{"formula": "C15 Laves phase BaPd2", "sg": "Fd-3m", "xc": "RPBE", "V/N [A^3/atom]": 23.2}
{"formula": "MoO₂", "sg": "Fm3̄m, #225", "expt.": "MoO2 (P21/c): volume = 10.83 Å³/atom (diffraction)", "xc": "MACE-MPA-0 (machine-learned potential)", "V/N [A^3/atom]": 10.7}
{"formula": "AgLaOS", "sg": "P4/nmm, #129", "expt.": "volume = 18.53 Å³/atom (diffraction)", "xc": "GGA-PBEsol", "V/N [A^3/atom]": 18.0}
{"formula": "Ba₂BiNbO₆", "sg": "P4/mmm, #123", "xc": "PET-OMAD-S (machine-learned potential)", "V/N [A^3/atom]": 15.6}
{"formula": "AlAuClN", "sg": "R3m, #160", "xc": "vdW-DF-cx", "V/N [A^3/atom]": 19.2}
{"formula": "BAlSb2", "sg": "R3m", "xc": "GGA-PBE", "V/N [A^3/atom]": 24.2}
{"formula": "Ta", "sg": "Im3̄m, #229", "case": "+4.5% biaxial strain in the (110) plane", "expt.": "unstrained Ta (Im-3m): volume = 18.06 Å³/atom (diffraction)", "xc": "PET-OMat-S (machine-learned potential)", "V/N [A^3/atom]": 18.9}
{"formula": "Ni₃Pd₃Sn₂", "sg": "Pmm2, #25", "xc": "optB88-vdW", "V/N [A^3/atom]": 15.0}
{"formula": "InS₂ScTe", "sg": "Imm2, #44", "xc": "GGA-PBE", "V/N [A^3/atom]": 33.7}
{"formula": "Cu₃Se₂Te", "sg": "P3m1, #156", "case": "-1% biaxial strain in the (0001) plane", "xc": "PET-OMAD-S (machine-learned potential)", "V/N [A^3/atom]": 20.1}
{"formula": "ScTaO4", "sg": "P-4m2", "xc": "rSCAN", "V/N [A^3/atom]": 10.5}
{"formula": "Co₂NiRu", "sg": "P6̄m2, #187", "xc": "GGA-PBEsol", "V/N [A^3/atom]": 11.2}
{"formula": "cubic O₃PbTi", "sg": "Pm3̄m, #221", "expt.": "O3PbTi (P4mm): volume = 12.66 Å³/atom (90 K, diffraction)", "xc": "r²SCAN", "V/N [A^3/atom]": 12.2}
{"formula": "Be₂BiI", "sg": "P3m1, #156", "xc": "PET-OMat-S+D3(BJ) (machine-learned potential)", "V/N [A^3/atom]": 25.2}
{"formula": "honeycomb Co₂Li₃O₆Sb", "xc": "GGA-PBE", "V/N [A^3/atom]": 9.8}
{"formula": "ordered In₀.₄Ga₀.₆Sb", "sg": "C2, #5", "xc": "PBE+D3", "V/N [A^3/atom]": 32.2}
{"formula": "MgNiZn", "sg": "Imma, #74", "case": "at 9 GPa", "xc": "PET-OMat-S (machine-learned potential)", "V/N [A^3/atom]": 13.5}
{"formula": "Fe2P-type GePt₂", "case": "+2.25% uniaxial strain along [1-100]", "xc": "GGA-PBEsol", "V/N [A^3/atom]": 15.3}
{"formula": "AlAs₄B₂In", "sg": "R3m, #160", "xc": "PET-MAD-S 1.6 (machine-learned potential)", "V/N [A^3/atom]": 19.3}
{"formula": "rock-salt TiN", "sg": "Fm-3m", "case": "-2% biaxial strain in the (110) plane", "expt.": "unstrained TiN (Fm-3m): volume = 9.49 Å³/atom (diffraction)", "xc": "GGA-PBE", "V/N [A^3/atom]": 9.4}
{"formula": "AgIn₃Ni₂", "sg": "Cmmm, #65", "xc": "r²SCAN", "V/N [A^3/atom]": 18.8}
{"formula": "Au2Na", "sg": "Fd-3m", "expt.": "volume = 20.16 Å³/atom (diffraction)", "xc": "revPBE", "V/N [A^3/atom]": 21.7}
{"formula": "D03 Fe₃Si", "expt.": "volume = 11.34 Å³/atom (diffraction)", "xc": "TPSS", "V/N [A^3/atom]": 10.7}
{"formula": "Ga₃NP₂", "sg": "P3m1, #156", "xc": "GGA-PBE", "V/N [A^3/atom]": 18.1}
{"formula": "ordered In₀.₅Ga₀.₅As", "sg": "R3̄m, #166", "case": "+0.8% biaxial strain in the (0001) plane", "xc": "PBE+D4", "V/N [A^3/atom]": 21.0}
{"formula": "La2ScAlO6", "sg": "R-3", "case": "+0.5% uniaxial strain along [1-100]", "xc": "GGA-PBE", "V/N [A^3/atom]": 12.3}
{"formula": "Co₂Fe₅", "sg": "Fmmm, #69", "case": "-1.2% biaxial strain in the (001) plane", "xc": "GGA-PBE", "V/N [A^3/atom]": 11.3}
{"formula": "NbO₆Pb₂Zr", "sg": "P4/mmm, #123", "case": "+3% uniaxial strain along [110]", "xc": "GGA-PBEsol", "V/N [A^3/atom]": 13.8}
{"formula": "CSi", "sg": "P3m1, #156", "expt.": "CSi (R3m): volume = 10.33 Å³/atom (diffraction)", "xc": "LDA", "V/N [A^3/atom]": 10.3}
{"formula": "orthorhombic ZnGeN2", "sg": "Pna21", "case": "-1.2% biaxial strain in the (001) plane", "expt.": "unstrained ZnGeN2 (Pna21): volume = 11.40 Å³/atom (diffraction)", "xc": "CHGNet 0.3.0+D3(BJ) (machine-learned potential)", "V/N [A^3/atom]": 11.2}
{"formula": "HfSe₈TaZr₂", "sg": "R3m, #160", "case": "at 4 GPa", "xc": "PET-OMAD-S (machine-learned potential)", "V/N [A^3/atom]": 19.7}
{"formula": "Al₆GaN₈Sc", "sg": "C2/m, #12", "xc": "GGA-PBEsol", "V/N [A^3/atom]": 8.9}